Computed values

r²SCAN gives CoRhAl5 in R3m a volume of 14 Å³/atom. CHGNet 0.3.0 (machine-learned potential) gives CrFe₃Te₄ (chromium iron telluride) in P4̄3m, no. 215 ((001) in-plane biaxial strain of -2%) a volume of 21 Å³/atom. HSE06 gives VRhPtPd intermetallic in P4mm, no. 99 a volume of 14 Å³/atom. PET-OMAD-S (machine-learned potential) predicts that SrRu2Se6 in P-31m has a volume of 22 Å³/atom. HSE06 gives naquite (iron monosilicide) (uniaxial [110] strain of -1.5%) a volume of 10 Å³/atom. r2SCANh predicts that Sr2Se3 in P-1 has a volume of 30 Å³/atom. SevenNet-l3i5 (machine-learned potential) predicts that As₂La₂O₂TiZn in P4̄m2, no. 115 has a volume of 19 Å³/atom. LDA gives CoNi₄ intermetallic in I4/m, no. 87 a volume of 10 Å³/atom. MACE-MPA-0 (machine-learned potential) predicts that Y₄Ir₃Au intermetallic in P4/mmm, no. 123 has a volume of 21 Å³/atom. r²SCAN gives PdCuSn4 in P4/mmm a volume of 22 Å³/atom. HSE06+D3 gives CH₃Cl₃Sn in Pnma, no. 62 (at a pressure of 3 GPa) a volume of 17 Å³/atom. In the lab, CH3Cl3Sn (Pnma) at ambient pressure shows a volume of 20.38 Å³/atom (293 K, diffraction). r²SCAN gives ordered Ni₂Si₀.₅Ge₀.₅ in Pmn2₁, no. 31 a volume of 11 Å³/atom. LDA predicts that FeRh4AuGa2 in P4/mmm has a volume of 13 Å³/atom. MACE-MPA-0 (machine-learned potential) predicts that Ta₂MnPd₉ intermetallic in I4/mmm, no. 139 (uniaxial [100] strain of -2.4%) (remark: not the ground state) has a volume of 15 Å³/atom. PET-OMat-S (machine-learned potential) predicts that HfMo₅ intermetallic in Cmmm, no. 65 has a volume of 16 Å³/atom. r²SCAN gives WMoRuCo₅ intermetallic in C2, no. 5 a volume of 12 Å³/atom. rev-vdW-DF2 predicts that Br₂O₃S₂Sn in P3₁21, no. 152 has a volume of 22 Å³/atom. PET-OMat-S (machine-learned potential) gives stannite copper zinc silicon sulfide in I4̄2m, no. 121 a volume of 18 Å³/atom. Measurements on Cu2ZnSiS4 (Pmn21) find a volume of 18.26 Å³/atom (296 K, diffraction). PET-OMat-S (machine-learned potential) predicts that PdPt₃Si₄ (palladium platinum silicide) in Pm, no. 6 has a volume of 15 Å³/atom. PBEsol gives BiCs₆SbSe₆ in R3m, no. 160 a volume of 40 Å³/atom. r2SCAN+rVV10 predicts that Mg₄S₃SnTe₂ in R3m, no. 160 has a volume of 22 Å³/atom. r²SCAN gives CrCo₄Ga₃ intermetallic in P4/mmm, no. 123 a volume of 12 Å³/atom. AM05 predicts that RbCoO₂ (rubidium cobalt oxide) in P6₃/mmc, no. 194 has a volume of 12 Å³/atom. PBEsol predicts that Al5NAs2Sb2 in Cm (at 1 GPa) has a volume of 22 Å³/atom.